Calculated properties

| Formula | Symmetry | Case | Method | Result | expt. |
|---|---|---|---|---|---|
| monoclinic Ag2CdSe2SnTe2 | C2 | - | mBJ | mh* (harmonic average over directions) 0.312 mₑ | - |
| WB2 | R-3m | - | PET-OMat-S (machine-learned potential) | enthalpy of formation -0.32 eV per atom | - |
| monoclinic C8H4N2 | P2_1/c | external pressure of 4.5 GPa | rVV10 | volume 9.1 Å³/atom | C8H4N2 (P21/c) at ambient pressure: volume 11.77 Å³/atom (293 K, diffraction) |
| orthorhombic H6NbRb | Pmmm | external pressure of 2.5 GPa | rVV10 | volume 10.9 Å³/atom | - |